First-principles data

Formula  Space group  Method  Average volume per atom [A^3/atom]  observed
Mn₆Nb₆Ge  R-3m, no. 166  PBE  14.6  -
Zr₂FeS₄  Cm, no. 8  r2SCAN  19.9  -
NpCrBa₂O₆  Fm-3m, no. 225  PBEsol  13.8  -
Li2CrO4  I-42m  PBE  13.1  Li2CrO4 (R-3): volume = 12.68 Å³/atom (diffraction)
KLu2F7  Cmmm  r2SCAN  14.7  -
CaZnGe  P63/mmc  r2SCAN  21.6  -
Ba₂GeP₄  I-42d, no. 122  r2SCAN  26.9  -
Ta2Cr3Fe  P63/mmc  r2SCAN  13.6  -